| Compound | Symmetry | Functional | Volume [Å3/atom] | experiment |
|---|---|---|---|---|
| K3EuV2O8 | P21/m | r2SCAN meta-GGA | 15.6 | volume 15.62 Å³/atom (diffraction) |